Calculated properties

r2SCAN+U run on KMnP3O9 (space group P-6c2) finished: calculated direct gap Eg^dir = 4.43 eV
hybrid DFT (HSE06) run on Ta2O5 (tantala) (space group C2/m) finished: calculated direct gap Eg^dir = 4.98 eV, calculated band gap with SOC = 4.79 eV, mass per unit volume = 5.79 g/cm3, energy relative to the most stable decomposition products = 107 meV atom⁻¹; vs observed: Ta2O5 (Amm2): band gap = 4.0 eV (powder, diffuse reflectance); Ta2O5 (phase not stated): band gap = 3.85 eV (crystalline), density = 7.8 g/cm³